Calculated properties

compound, space group, system, functional, remark, result, experiment
MgCd3SeTe3, Pm, -, DFT-PBEsol, -, CBM effective mass 0.08 m_e, -
ThSiSe, I4/mmm, "Ni atom occupying a Si lattice site, 1 in 10", DFT-PBEsol, doubtful, DOS near EF (about ±0.4 eV) 0.322 states/eV per atom, -
MgYbGa₄(112̄0), P6̄m2, 6.5 Å film, DFT (r2SCAN), -, DOS near EF (about ±0.2 eV) 0.789 states/eV per atom, -
InGa₂, Fd3̄m, "Hg atom occupying an In lattice site, 1 in 8", DFT (r2SCAN), -, "cell parameter a 7.966 Å; ⟨dNN⟩ (dopant site, 16-fold coordination) 3.335 Å; atomic volume change ΔΩ/Ω0 -0.055 %", -
Rb4Au2O, C2/m, "(010) surface, 4.3 Å film", hybrid DFT (HSE06), -, VBM depth below vacuum 3.0 eV, -
cubic ZnO₂, -, "Zr atom occupying a Zn lattice site, 1 in 16", r²SCAN+D3(BJ)-ATM, -, calculated widest gap in the density of states around EF 0.734 eV; calculated energy separation between the highest filled and lowest empty states 0.315 eV, "ZnO2 (Pa-3): band gap = 4.6 eV (nanostructure, optical absorption)"
Sn, P6₃/mmc, -, DFT (r2SCAN), -, DOS near EF (about ±0.2 eV) 0.026 states/eV per atom, -
CeRuSn(001), C2/m, 9.6 Å film, DFT (r2SCAN), -, specific surface energy 1.2 J/m^2, -
MnGaGe, P4/nmm, "As atom occupying a Ge lattice site, 1 in 8", DFT (r2SCAN), -, "cell parameter a 4.038 Å; unit-cell edge length c 5.893 Å; ⟨dNN⟩ (dopant site, 9-fold coordination) 2.731 Å; atomic volume change ΔΩ/Ω0 0.045 %", -
MgHgZn₄Te₆, P3m1, -, LC-ωPBE, -, calculated widest gap in the density of states around EF 6.016 eV; calculated energy separation between the highest filled and lowest empty states 6.016 eV, -
BaTiS₄(001), C2/c, 8.3 Å film, r²SCAN+D3(BJ), -, VBM depth below vacuum 5.3 eV, -
zinc-blende BeSe, -, "P atom occupying a Be lattice site, 1 in 27", DFT-PBEsol, -, ΔE_sub 4.8 eV, -